We ran DFT-r2SCAN on LuYSnI₂ [P2/m] and found that its average volume per atom is 35.9 A^3/atom.
We ran r2SCAN+U on CoFe₄GaO₈ [R3m] and found that its average volume per atom is 10.7 A^3/atom.
As measured, SrGe2 (P-3m1) has a volume of 25.11 Å³/atom (diffraction). We ran DFT-r2SCAN on trigonal SrGe₂ and found that its average volume per atom is 25.4 A^3/atom.
When TiMnFe₂Sb₂ [P4̄m2] is calculated with DFT-PBE, the average volume per atom is 16.8 A^3/atom.